Simulation summary

Calculations on Fe3Co3Ni4 in #156 with DFT-HSE06 yield a density of states within about 0.4 eV of the Fermi level of 0.440 states/eV per atom, a spin polarisation near the Fermi level of -49.85 % and a largest spin moment on one atom of 3.315 μB.
With DFT (LDA), we obtain for a neutral Rh-on-Bi antisite in MgRh2BiO6 in R3 (40-atom cell) (remark: doubtful: the average over energy may be far from the value at the Fermi level itself, and can even change the other way) a density of states within about 0.4 eV of the Fermi level of 0.351 states/eV per atom.
With optB88-vdW, we obtain for a neutral Hf vacancy (next to 2 S and 4 Se) in a sheet of Hf2TaSSe5 (27-atom cell) (remark: doubtful) a density of states within about 0.4 eV of the Fermi level of 0.273 states/eV per atom.
With BEEF-vdW, we obtain for a gallium dopant on a germanium site (next to 4 Ir and 5 Ni) in IrNi3Ge2 in #26 (1/8 substitution) a density of states within about 0.4 eV of the Fermi level of 0.479 states/eV per atom.
Calculations on Sn3TeSe3 in #11 with DFT-PBEsol yield a density of states within about 0.4 eV of the Fermi level of 0.389 states/eV per atom.
Calculations on a copper dopant on a platinum site in La6Ir2PtNi in #146 (1/4 substitution) with DFT-r2SCAN yield a density of states within about 0.4 eV of the Fermi level of 0.759 states/eV per atom.
Calculations on Y substituting for Mo (12-fold site) in Mo3B2 in P4/mbm (16.7% Y) with DFT-r2SCAN yield a density of states within about 0.4 eV of the Fermi level of 0.473 states/eV per atom.
With r²SCAN+SOC, we obtain for LaAlGe in #194 a density of states within about 0.4 eV of the Fermi level of 0.401 states/eV per atom.
With HISS, we obtain for a neutral vacancy on the chromium sublattice in CaCr2B6 in #71 (27-atom host supercell) a density of states within about 0.4 eV of the Fermi level of 0.222 states/eV per atom.
With HSEsol, we obtain for ScHfPt in #62 a density of states within about 0.4 eV of the Fermi level of 0.436 states/eV per atom.
Calculations on a phosphorus dopant on a tellurium site (site 2 of 4) in Hf3ZrSe4Te4 in #156 (1/12 substitution) with r²SCAN+D3(BJ) yield a density of states within about 0.4 eV of the Fermi level of 0.167 states/eV per atom.
Calculations on an aluminum dopant on a silicon site in Ag3SiTe4 in #121 (1/5 substitution) with vdW-DF2 yield a density of states within about 0.4 eV of the Fermi level of 0.518 states/eV per atom.
Calculations on Sc4IrPt2Zn in R-3m with DFT-PBEsol yield a density of states within about 0.4 eV of the Fermi level of 0.584 states/eV per atom.
Calculations on a neutral copper-on-palladium antisite defect (site 1 of 3) in Pd3CuO6 in #146 (40-atom host supercell) with BEEF-vdW yield a density of states within about 0.4 eV of the Fermi level of 0.566 states/eV per atom.
With DFT-HSE06, we obtain for a niobium dopant on a tantalum site (next to 2 Mo, 2 Ta and 4 W) in Ta3W3Mo2 in #38 (1/12 substitution) a density of states within about 0.4 eV of the Fermi level of 0.509 states/eV per atom.
Calculations on HfRh6SiP3 in #174 with DFT-r2SCAN yield a density of states within about 0.4 eV of the Fermi level of 0.430 states/eV per atom.
With DFT-r2SCAN, we obtain for MnB2 in C2/m a density of states within about 0.4 eV of the Fermi level of 0.562 states/eV per atom.
Calculations on an iridium dopant on a nickel site in CsCl-type NiAl (1/16 substitution) with DFT-HSE06 yield a density of states within about 0.4 eV of the Fermi level of 0.291 states/eV per atom.
With optB88-vdW, we obtain for Y3Ir2Pd in #12 a density of states within about 0.4 eV of the Fermi level of 0.461 states/eV per atom.
With HISS, we obtain for a neutral vacancy on the silicon sublattice in E-phase TiNiSi (24-atom host supercell) a density of states within about 0.4 eV of the Fermi level of 0.343 states/eV per atom.
With DFT (LDA), we obtain for an iodine dopant on a bromine site in AuSe6Br2 in #2 (1/6 substitution) (remark: doubtful: the average over energy may be far from the value at the Fermi level itself, and can even change the other way) a density of states within about 0.4 eV of the Fermi level of 0.323 states/eV per atom.
Calculations on Ta4NbW3Ir2 in #38 with rMS-RPBEl yield a density of states within about 0.4 eV of the Fermi level of 0.675 states/eV per atom.
With DFT-PBEsol, we obtain for Ba2FeWO6 in #225 a density of states within about 0.4 eV of the Fermi level of 0.257 states/eV per atom, a spin polarisation near the Fermi level of -99.67 % and a largest spin moment on one atom of 3.583 μB. When Ba2FeWO6 (I4/m) is measured, the ordered moment is 3.49 μB (for Fe, 10 K, neutron powder diffraction).
With r²SCAN+rVV10, we obtain for FeIrGa in #189 a density of states within about 0.4 eV of the Fermi level of 0.431 states/eV per atom, a spin polarisation near the Fermi level of -25.59 % and a largest spin moment on one atom of 3.233 μB.
With MS-PBEl, we obtain for a neutral Co-on-Ta antisite (site 2 of 2) in Ta3NbCo12 in P-6m2 (48-atom cell) a density of states within about 0.4 eV of the Fermi level of 0.848 states/eV per atom, a spin polarisation near the Fermi level of -32.37 % and a largest spin moment on one atom of 1.923 μB.
With r²SCAN-L, we obtain for Y2Pt2Sn in P4/mbm a density of states within about 0.4 eV of the Fermi level of 0.488 states/eV per atom.
Calculations on Hf2TaSe3Te3 in #1 with rev-vdW-DF2 yield a density of states within about 0.4 eV of the Fermi level of 0.391 states/eV per atom.
With TPSS, we obtain for Nb5Ru3 in Cmmm a density of states within about 0.4 eV of the Fermi level of 0.842 states/eV per atom.
Calculations on SrRuNiSi2 in #119 with AM05 yield a density of states within about 0.4 eV of the Fermi level of 0.458 states/eV per atom.
With DFT-PBEsol, we obtain for Mn substituting for Ru in RuNi7 in Fm-3m (1 in 4) a density of states within about 0.4 eV of the Fermi level of 1.524 states/eV per atom, a spin polarisation near the Fermi level of -36.68 %, a net spin moment of the cell of 20.17 μB and a largest spin moment on one atom of 3.143 μB.
With rev-vdW-DF2, we obtain for TaMo2Se3S3 in #8 a density of states within about 0.4 eV of the Fermi level of 0.357 states/eV per atom and an energy of mixing from TaMo2Se6 and TaMo2S6 in the Cm structure of 2.611 meV/atom.
Calculations on WMo9 in #123 with DFT-HSE06 yield a density of states within about 0.4 eV of the Fermi level of 0.461 states/eV per atom.